Computed values

C26H28N4O2 [P21/c], at a pressure of 0.5 GPa | HSE06+D3(BJ) (remark: doubtful: the cell isn't fully relaxed) | calculated minimum direct band gap 2.772 eV
Ga3Al2P2Sb3 [I-4m2] | CAM-B3LYP (remark: doubtful: differences from other cells or methods may come from unequal k-meshes, smearings or other settings) | calculated minimum direct band gap 3.829 eV
HfSn3S8 [P3m1], on the lattice of TiSn3S8 | HSE06+D3(BJ) | calculated minimum direct band gap 2.454 eV
scheelite-type CaMoO4 [I41/a] | SCAN | calculated minimum direct band gap 3.747 eV; vs expt.: band gap 3.79 eV (tetragonal scheelite, powder, UV-vis diffuse reflectance)
C4Cl4S3 [P-1], at a pressure of 1 GPa | LDA | calculated minimum direct band gap 1.347 eV
CdPb2Sn3Te5Se [Cm] | HSE06 | calculated minimum direct band gap 0.919 eV
C10H12As2 [P-1] | B1WC | calculated minimum direct band gap 3.814 eV
C2H9N4O4As [Cc], on the lattice of C2H9N4O4P | HSE06+D3 | calculated minimum direct band gap 6.502 eV
MgCd2ZnTe4 [R3m], (0001) plane strained biaxially by -1.5% | HSE06 | calculated minimum direct band gap 1.752 eV
ordered W0.5Mo0.5O2 [Amm2] | r2SCAN+rVV10 | calculated minimum direct band gap 1.501 eV
Pb3Hg4Se2Te5 [R3m] | EV93 | calculated minimum direct band gap 0.362 eV
ScAlO3 [P63/mmc] | GW (G0W0@PBEsol) | calculated minimum direct band gap 5.037 eV
C6H4F8N2O6 [P-1], (100) plane strained biaxially by +1.6% | LDA | calculated minimum direct band gap 4.292 eV
ordered Al0.625Ga0.375As [Pmm2] | M11 | calculated minimum direct band gap 5.729 eV
Pb2Mg2SSe3 [P3m1] | GLLB-SC | calculated minimum direct band gap 2.845 eV
Al4ZrGeS10 [Amm2], -0.5% biaxial strain in the (100) plane | GLLB-SC | calculated minimum direct band gap 1.526 eV
thortveitite-type Mg2As2O7 [C2/m] | HSE06 | calculated minimum direct band gap 5.394 eV | hole eff. mass (directional harmonic avg.) 1.318 m₀ | median of the energy distribution of optical transitions 12.60 eV
Nb12WO33 [C2], -1% biaxial strain in the (100) plane | RS-DDH | calculated minimum direct band gap 3.942 eV
Li2CdSTe [P3m1], (0001) plane strained biaxially by +1.5% | PBEsol | calculated minimum direct band gap 1.577 eV
CrO2Cl2 [P21], at a pressure of 1.5 GPa | LC-ωPBE | calculated minimum direct band gap 8.851 eV
Ag2MgSiO4 [I-4], at a pressure of 4 GPa | WC | calculated minimum direct band gap 1.030 eV
Cd7BeS6Se2 [P3m1], (11-20) plane strained biaxially by -1% | LDA | calculated minimum direct band gap 0.486 eV
Y3AsO6 [R-3] | HSE06 | calculated minimum direct band gap 3.914 eV
Ca2Sc2O5 [P4/mmm] | MN12-SX | calculated minimum direct band gap 3.634 eV
HfPt2S2Se4 [P3m1], -2.4% biaxial strain in the (0001) plane | r2SCAN+D3(BJ) | calculated minimum direct band gap 1.259 eV
InGaCdO4 [R3m], cell parameters taken from InGaZnO4 | r2SCANh | calculated minimum direct band gap 2.419 eV
WAlO4 [C2/m], (100) in-plane biaxial strain of +3%, no out-of-plane cell relaxation | HSE06 | calculated minimum direct band gap 2.321 eV | strain energy 31.86 meV atom⁻¹ | mean in-plane stress (negative in compression) 16.67 GPa
gamma-CsPbI3 [Pnma], +1.5% biaxial strain in the (001) plane, other dimensions held | M06-SX | calculated minimum direct band gap 3.528 eV
In5AlP4As2 [P3m1], +1% biaxial strain in the (11-20) plane | HSE06 | calculated minimum direct band gap 0.873 eV | strain energy 2.172 meV atom⁻¹ | mean in-plane stress (negative in compression) 1.345 GPa
GeSi2O6 [C222], (001) plane strained biaxially by -0.8% | r2SCAN | calculated minimum direct band gap 5.402 eV
Li2HfBr6 [P-31m] | vdW-DF | calculated minimum direct band gap 3.219 eV
GeH2Br2 [C2/m], cell parameters taken from GeH2Cl2 | r2SCAN+rVV10 | calculated minimum direct band gap 2.909 eV